compound	symmetry	case	lab value	theory	remark	result
rhombohedral HgIn	R-3m	neutral Hg vacancy, 32-site supercell, μ_Hg at the Hg-rich limit	-	SevenNet-l3i5 (machine-learned potential)	-	E_f 0.14 eV
orthorhombic Mo3ReS8	Pmm2	-	-	PBE+D3(BJ)	-	unit-cell edge length a 3.134 Å; b-axis lattice constant 12.05 Å; unit-cell parameter c 5.452 Å
fcc Ir	Fm-3m	-	Ir (Fm-3m): product of resistivity and mean free path = 3.8 10⁻¹⁶ Ω m² (film, 295 K, by Fuchs' model, Fuchs-Sondheimer fit of resistivity against thickness)	PBE	-	DOS near E_F (about ±0.4 eV) 1.002 states/eV per atom; Drude plasma energy ħω_p averaged over directions 10.39 eV; direction-averaged resistivity scaling figure of merit (ρ_0λ) 3.739 10⁻¹⁶ Ω m²
monoclinic CdS6Sn5	Pm	neutral antisite Cd on the Sn sublattice (site 3 of 5), 24-site supercell, all Δμ = 0 relative to the elemental phases	-	PET-OMat-S (machine-learned potential)	doubtful: it includes the strain energy of another functional's geometry	E_f 0.28 eV